Calculated properties

| formula | symmetry | system | method | result | lab value |
|---|---|---|---|---|---|
| LiOH | No. 160 | -3% uniaxial strain along [0001] | PBEsol | cell parameter a 3.420 Å; cell parameter along the c axis 6.531 Å; mass per unit volume 1.804 g/cm^3; mean nearest-neighbor separation 1.291 Å; mean strain normal to the load axis 0.456 % | unstrained LiOH (P4/nmm): density 1.46 g/cm³ (293 K) |
| BaGe | No. 63 | - | LDA | cell parameter a 4.938 Å; unit-cell parameter b 11.80 Å; cell parameter along the c axis 4.175 Å; mass per unit volume 5.732 g/cm^3; mean nearest-neighbor separation 2.967 Å | a = 5.062, b = 11.954, c = 4.301 Å (X-ray diffraction, on the paper's own axes) |